Task: estimate the hybrid DFT (HSE06) result for Br_S (6-fold site) in La3NOS2 (C2/m, no. 12) (sublattice concentration 1/8).
Answer: theoretical widest gap near the Fermi level 2.699 eV and theoretical gap between filled and empty levels 0.000 eV

Task: estimate the hybrid DFT (HSE06) result for Te substituting for P in Ga3AlP2Sb2 (C2) (1 in 8).
Answer: theoretical widest gap near the Fermi level 1.489 eV and theoretical gap between filled and empty levels 0.000 eV

Task: estimate the DFT-PBEsol result for Pb substituting for In (4-fold site) in InBr2 (Pnna) (1 in 16).
Answer: theoretical widest gap near the Fermi level 1.661 eV and theoretical gap between filled and empty levels 0.000 eV

Task: estimate the hybrid DFT (HSE06) result for Pt_Cd in cubic cadmium(II) selenide (F-43m, no. 216) (sublattice concentration 1/16) (remark: doubtful: a missing or small moment may come from starting with too little spin, or none).
Answer: theoretical widest gap near the Fermi level 0.741 eV and theoretical gap between filled and empty levels 0.000 eV
Experimentally, undoped CdSe (zinc blende, F-43m) has a band gap of 1.71 eV.

Q: What does M05-2X give for Au_Ga in 3R-silver gallate (sublattice concentration 1/7)?
A: The theoretical widest gap near the Fermi level is 5.255 eV, the theoretical gap between filled and empty levels is 5.255 eV, the net spin moment of the cell is 2 μB and the largest spin moment on one atom is 0.959 μB.
In the lab, undoped AgGaO2 (R-3m) shows an optical gap of 2.38 eV (optical onset).

Q: What does DFT (r2SCAN) give for V_Sb[0] in FrSbO3 (P-1, no. 2) (simulation box of 30 atoms) (remark: doubtful: the cell isn't fully relaxed)?
A: The theoretical widest gap near the Fermi level is 1.271 eV and the theoretical gap between filled and empty levels is 0.810 eV.

Q: What does HSE12s give for V_S[0] (site 4 of 6) in Cd7S6Se (R3m, no. 160) (simulation box of 42 atoms)?
A: The theoretical widest gap near the Fermi level is 1.932 eV and the theoretical gap between filled and empty levels is 1.932 eV.

Task: estimate the PBE0 result for Se substituting for I in FrIBrCl (R3m) (1 in 8) (remark: doubtful).
Answer: theoretical widest gap near the Fermi level 1.994 eV and theoretical gap between filled and empty levels 1.994 eV

Task: estimate the DFT-PBEsol result for Ca2MnSnSe4 (P2/m, no. 10).
Answer: theoretical widest gap near the Fermi level 0.482 eV and theoretical gap between filled and empty levels 0.482 eV

Task: estimate the HISS result for CdZnSnSe4 (I-4, no. 82).
Answer: theoretical widest gap near the Fermi level 2.216 eV and theoretical gap between filled and empty levels 2.216 eV

Task: estimate the hybrid DFT (HSE06) result for In5GaP4Sb2 (Cm, no. 8).
Answer: theoretical widest gap near the Fermi level 0.271 eV and theoretical gap between filled and empty levels 0.271 eV

Task: estimate the SCAN+rVV10 result for Ag_S[0] in NaAg3HfS4 (P-43m, no. 215) (simulation box of 36 atoms).
Answer: theoretical widest gap near the Fermi level 1.660 eV and theoretical gap between filled and empty levels 0.000 eV

Task: estimate the hybrid DFT (HSE06) result for V_Mn[0] in kieserite-type H2MnSeO5 (simulation box of 36 atoms) (remark: not the ground state; doubtful).
Answer: theoretical widest gap near the Fermi level 1.481 eV

Task: estimate the r²SCAN+D3(BJ) result for Al6As5Sb (R3).
Answer: theoretical widest gap near the Fermi level 1.905 eV and theoretical gap between filled and empty levels 1.905 eV

Task: estimate the hybrid DFT (HSE06) result for V_O[0] (site 8 of 8) in Cd4Sn5GeO16 (P-1, no. 2) (simulation box of 26 atoms).
Answer: theoretical widest gap near the Fermi level 1.879 eV and theoretical gap between filled and empty levels 1.879 eV

Q: What does hybrid DFT (HSE06) give for SnSi7Ge8 (P-42m, no. 111)?
A: The theoretical widest gap near the Fermi level is 1.036 eV and the theoretical gap between filled and empty levels is 1.036 eV.

Q: What does RS-DDH give for Mo_Ti in MgAgAs-type TiPtGe (sublattice concentration 1/8)?
A: The theoretical widest gap near the Fermi level is 0.411 eV, the theoretical gap between filled and empty levels is 0.407 eV, the net spin moment of the cell is 2 μB and the largest spin moment on one atom is 1.452 μB.

Q: What does hybrid DFT (HSE06) give for Ba_La (site 2 of 2) in alpha-La2W2O9 (sublattice concentration 1/4)?
A: The theoretical widest gap near the Fermi level is 2.459 eV, the theoretical gap between filled and empty levels is 2.272 eV, the net spin moment of the cell is 1 μB and the largest spin moment on one atom is 0.628 μB.

Q: What does hybrid DFT (HSE06) give for Al_Cd in Mg2CdHgSe4 (P3m1, no. 156) (sublattice concentration 1/4)?
A: The theoretical widest gap near the Fermi level is 1.274 eV and the theoretical gap between filled and empty levels is 0.000 eV.

Task: estimate the hybrid DFT (HSE06) result for Hg3Zn5S4Te4 (Pm, no. 6).
Answer: theoretical widest gap near the Fermi level 0.417 eV and theoretical gap between filled and empty levels 0.417 eV

Q: What does DFT (r2SCAN) give for a neutral In vacancy (4-fold site) in MgCdIn4O8 (C2/m) (28-atom cell)?
A: The theoretical widest gap near the Fermi level is 0.289 eV and the theoretical gap between filled and empty levels is 0.000 eV.

Task: estimate the hybrid DFT (HSE06) result for M-yttrium orthoniobate.
Answer: theoretical widest gap near the Fermi level 5.138 eV and theoretical gap between filled and empty levels 5.138 eV
In experiments on YNbO4 (C2/c), the optical gap is 4.4 eV (at an unstated temperature, from Tauc plots of transmittance, on a single crystal).

Q: What does TM give for As_Al[0] (next to 2 As and 2 Sb) in InAl3As3Sb (C2, no. 5) (simulation box of 48 atoms)?
A: The theoretical widest gap near the Fermi level is 0.431 eV and the theoretical gap between filled and empty levels is 0.061 eV.

Q: What does hybrid DFT (HSE06) give for GaAl5N6 (Amm2, no. 38)?
A: The theoretical widest gap near the Fermi level is 4.207 eV and the theoretical gap between filled and empty levels is 4.207 eV.

Q: What does r²SCAN+rVV10 give for V_O[0] (site 3 of 4) in ZnTiNb2O8 (P2, no. 3) (simulation box of 24 atoms)?
A: The theoretical widest gap near the Fermi level is 2.126 eV and the theoretical gap between filled and empty levels is 0.623 eV.

Q: What does rVV10 give for V_F[0] (site 2 of 2) in SnI2O6F2 (P2_1, no. 4) (simulation box of 44 atoms) (remark: doubtful: the cell isn't fully relaxed)?
A: The theoretical widest gap near the Fermi level is 1.626 eV and the theoretical gap between filled and empty levels is 0.000 eV.
Experimentally, undoped SnI2O6F2 (P21) has a band gap of 4.08 eV.

Q: What does HISS give for Sc_In[0] (site 3 of 4) in ScIn7N8 (C2/m, no. 12) (simulation box of 32 atoms)?
A: The theoretical widest gap near the Fermi level is 2.129 eV and the theoretical gap between filled and empty levels is 2.129 eV.

Q: What does HSE06+D3(BJ) give for V_Te[0] (next to 3 Ga) in Ga2AlTe3 (C2/m, no. 12) (simulation box of 36 atoms)?
A: The theoretical widest gap near the Fermi level is 1.412 eV and the theoretical gap between filled and empty levels is 1.412 eV.

Task: estimate the DFT (LDA) result for V_Se[0] in KScSeTe (R3m, no. 160) (simulation box of 28 atoms) (remark: doubtful: the moment doesn't fit the electron count, so bands are partly filled on this k-mesh).
Answer: theoretical widest gap near the Fermi level 0.979 eV and theoretical gap between filled and empty levels 0.000 eV

Task: estimate the PBEsol+D3(BJ) result for P_As[0] (site 4 of 4) in InGa6P3As4 (P1, no. 1) (simulation box of 28 atoms).
Answer: theoretical widest gap near the Fermi level 0.635 eV and theoretical gap between filled and empty levels 0.635 eV

Task: estimate the hybrid DFT (HSE06) result for antifluorite magnesium methanide.
Answer: theoretical widest gap near the Fermi level 1.410 eV and theoretical gap between filled and empty levels 1.410 eV

Q: What does r²SCAN+D3(BJ)-ATM give for Mg6VZnO8 (P4/mmm, no. 123) (remark: doubtful)?
A: The theoretical widest gap near the Fermi level is 1.960 eV.